formula	space group	case	method	mean atomic volume [Å3/atom]	measured
B1 TiC	-	at 8 GPa	PET-OMat-S (machine-learned potential)	10	TiC (Fm-3m) at ambient pressure: volume 10.13 Å³/atom (diffraction)
Ni2Cu3Al3	#99	at 10 GPa	PET-OMat-S (machine-learned potential)	12	-